Simulation summary

Q: What does DFT-r2SCAN give for a neutral silver vacancy (site 1 of 5) in PtAg15 [P-6m2, hexagonal] (32-atom cell)?
A: The mean radial displacement of the defect's first coordination shell (positive outward) is -0.017 angstrom and the maximum change in position of a host atom is 0.037 angstrom.

Task: estimate the AM05 result for rubidium(I) oxide (Rb2O) [R-3m, rhombohedral].
Answer: cell volume per atom 33.2 Å³/atom
In experiments on Rb2O (Fm-3m), the volume is 25.52 Å³/atom (diffraction).

Q: What does PET-OMat-S (machine-learned potential) give for CoRuNi4Cu6 [Cm, monoclinic]?
A: The cell volume per atom is 11.5 Å³/atom.

Q: What does rev-vdW-DF2 give for CaPb3Mo2O10 [Pmm2, orthorhombic] (remark: doubtful: the cell and its end members may not have kept one structure)?
A: The ΔH_mix relative to Pb2MoO5 (I4mm) and Ca2MoO5 (I4mm) is 0.148 meV/atom.

Q: What does r²SCAN+D3(BJ)+SOC give for a neutral Au vacancy in Pd5AuIn4 [P4/mmm] (40-atom cell)?
A: The DOS within ~0.4 eV of EF is 0.318 states/eV per atom.

Q: What does DFT-r2SCAN give for a (11-20) slab of Rb2AgRhCl6 [P-3m1, trigonal] (10.4 Å film)?
A: The theoretical E_gap is 1.28 eV.

Q: What does DFT-HSE06 give for a (100) slab of Rb2VCl3F [Immm, orthorhombic] (8.4 Å film) (remark: not the ground state)?
A: The maximum site-projected spin moment is 2.359 μ_B.

Task: estimate the DFT-r2SCAN result for the (001) surface of Ti2MoGe2Si4 [C222] (6.5 Å film).
Answer: mean nearest-neighbor separation 2.583 angstrom, film thickness t from the outermost nuclear positions 4.460 angstrom and shortest nearest-neighbor distance 2.556 angstrom

Task: estimate the DFT-PBEsol result for lead monotelluride (PbTe) [P6_3/mmc, hexagonal].
Answer: cell volume per atom 34.0 Å³/atom
In experiments on PbTe (Fm-3m), the volume is 29.18 Å³/atom (diffraction).

Q: What does r²SCAN+D3(BJ)-ATM give for a neutral zirconium vacancy in ordered Hf0.5Zr0.5S2 [C2/c, monoclinic] (36-atom cell, from the pure elements) (remark: doubtful: it includes the strain energy of another functional's geometry)?
A: The formation enthalpy is 9.21 eV.

Q: What does N12 give for In5N2AsSb2 [Cm, monoclinic]?
A: The DOS within ~0.2 eV of EF is 0.120 states/eV per atom.

Task: estimate the DFT-HSE06 result for In substituting for Au in Au2Bi3 [P63/mmc] (1 in 12).
Answer: DOS within ~0.4 eV of EF 0.328 states/eV per atom

Q: What does DFT-PBEsol give for AgIn2SbTe2 [Cmc2_1, orthorhombic]?
A: The Hill-averaged shear modulus GH is 13.59 GPa, the Hill-averaged Young's modulus is 36.52 GPa, the polycrystalline Poisson's ratio ν (Hill average) is 0.344, the longitudinal wave velocity of the polycrystalline aggregate is 3.127 km s⁻¹, the isotropic aggregate VS is 1.526 km s⁻¹ and the Debye temperature from elastic constants is 157.7 K.

Q: What does DFT-r2SCAN give for Hf2TiSi2 [C2/m, monoclinic]?
A: The mean interatomic distance between silicon and its 9 nearest neighbouring atoms is 2.713 angstrom.

Task: estimate the HISS result for a gallium atom occupying a germanium lattice site (site 1 of 3) in Y2Ni3TiGe4 [C222, orthorhombic] (1 in 12).
Answer: DOS within ~0.4 eV of EF 0.295 states/eV per atom

Q: What does r²SCAN+SOC give for a phosphorus atom occupying a carbon lattice site (next to 3 Mo and 3 Ta) in Ta2Mo5C3N4 [P-6m2, hexagonal] (8.33% P)?
A: The DOS within ~0.4 eV of EF is 0.405 states/eV per atom.

Task: estimate the DFT-r2SCAN result for a neutral gold vacancy (site 4 of 4) in AuAgIn [P3m1, trigonal] (48-atom cell).
Answer: mean radial displacement of the defect's first coordination shell (positive outward) -0.070 angstrom and maximum change in position of a host atom 0.225 angstrom

Task: estimate the DFT-r2SCAN result for B1 indium mononitride.
Answer: theoretical maximum bandgap in the neighbourhood of the Fermi energy 0.425 eV and theoretical energy gap between occupied and unoccupied states 0.425 eV
Experiment gives InN (wurtzite, P63mc) a band gap of 0.7 eV (298 K, approximate).

Task: estimate the DFT-r2SCAN result for Na substituting for W in ZnWO4 [P2/c] (1 in 4).
Answer: theoretical energy gap between occupied and unoccupied states 0.709 eV

Q: What does DFT-r2SCAN give for a copper atom occupying a platinum lattice site (site 3 of 3) in RhPt5 [P4/mmm, tetragonal] (1 in 45)?
A: The energy of substitution is -0.32 eV.

Task: estimate the SevenNet-l3i5 (machine-learned potential) result for a neutral potassium vacancy (site 2 of 2) in K2NaInBr4 [P2/m, monoclinic] (32-atom cell, from the pure elements).
Answer: formation enthalpy 2.28 eV

Q: What does DFT-PBEsol give for Ag3Cu2Al2 [R3m, rhombohedral]?
A: The DOS within ~0.4 eV of EF is 0.292 states/eV per atom.

Task: estimate the PET-OMAD-S (machine-learned potential) result for Sc9ZrIn2 [P4/mmm, tetragonal].
Answer: formation energy per atom -0.21 eV/atom

Task: estimate the DFT-r2SCAN result for a (100) slab of Mg3MoN4 [C2/m, monoclinic] (9.0 Å film).
Answer: theoretical min. direct gap 2.647 eV

Task: estimate the SCAN result for a (11-20) slab of scandium sesquitelluride (Sc2Te3) [R-3, rhombohedral] (10.6 Å film) (remark: doubtful: it includes the strain energy of another functional's geometry).
Answer: surface energy γ 0.57 J m⁻²

Q: What does DFT (LDA) give for a neutral iron vacancy in FeSeS [P2_1/c, monoclinic] (24-atom cell, from the pure elements) (remark: doubtful: it includes the strain energy of another functional's geometry)?
A: The formation enthalpy is 2.59 eV.

Task: estimate the DFT-r2SCAN result for Na substituting for Ir in NbIr3 [Pm-3m] (1 in 24).
Answer: energy of substitution 3.58 eV

Task: estimate the DFT-r2SCAN result for a cobalt atom occupying a tin lattice site in pyrite-type tin(IV) oxide [Pa-3, cubic] (1 in 8).
Answer: M_tot per cell 5 μ_B and maximum site-projected spin moment 3.238 μ_B

Task: estimate the DFT-PBEsol result for Ir substituting for W in scheelite SrWO4 [I41/a] (1 in 4) (remark: doubtful: it relaxed to a cell whose proportions differ from the given one's by over 8%).
Answer: M_tot per cell 1 μ_B and maximum site-projected spin moment 0.434 μ_B

Q: What does DFT-r2SCAN give for a silicon atom occupying a phosphorus lattice site (site 4 of 8) in thallium pentaphosphide (TlP5) [Pmc2_1, orthorhombic] (1 in 20) (remark: doubtful)?
A: The M_tot per cell is 0.333 μ_B and the maximum site-projected spin moment is 0.096 μ_B.

Q: What does PET-OMat-S (machine-learned potential) give for CdCo3O4 [Pm-3m, cubic] (remark: not the ground state)?
A: The isotropic aggregate VS is 2.958 km s⁻¹ and the Debye temperature from elastic constants is 443.3 K.

Q: What does r²SCAN+D4 give for Cs2AgCl7 [I4/mmm]?
A: The effective mass of electrons is 0.51 m_0.